PBEsol gives KBrCl₂ [R3̄m] (remark: without LO-TO splitting) a highest zone-center phonon frequency of 276 cm-1.
PET-OMAD-S (machine-learned potential) gives zirconium tin oxide (ZrSnO₄) [P2₁/c] a bulk modulus of 192 GPa.
r²SCAN predicts that silver aluminum sulfide (AgAlS₂) [P3m1] has a density of 4.515 g/cm³, a mean distance to the nearest neighbour of 2.409 Å, a lattice constant a of 3.513 Å, a lattice constant c of 6.849 Å and a shortest distance from Ag to another atom of 2.420 Å. Experimentally, AgAlS2 (P3m1) has a = 3.5, c = 6.84 Å (diffraction). Experimentally, AgAlS2 (chalcopyrite, I-42d) has a density of 3.94 g/cm³.
HSE06 gives Al₅N₃As₂ [Cm] (remark: doubtful) a calculated band gap of 0.22 eV.
PET-OMat-S (machine-learned potential) gives intermetallic PtAu₂Zn [P4mm] an elastic constant C44 of 36.80 GPa, a Poisson's ratio (Hill average) of 0.407, a longitudinal speed of sound in a polycrystal of 3.321 km/s, a transverse speed of sound in a polycrystal of 1.314 km/s and an elastic Debye temperature of 174.8 K.
LDA predicts that K4Cu4SeS3 [Imm2] (-2.4% biaxial strain in the (010) plane) has a calculated smallest direct gap of 0.273 eV.
r²SCAN gives LiAg5In2Al4Se12 [I-4] (remark: doubtful) a hole mass (harmonic mean over directions) of 0.550 m_e.
PBEsol predicts that ordered Mg₁.₅Zn₀.₅Si [Pn3̄m] has a longitudinal speed of sound in a polycrystal of 6.394 km/s, a transverse speed of sound in a polycrystal of 3.753 km/s and an elastic Debye temperature of 457.0 K.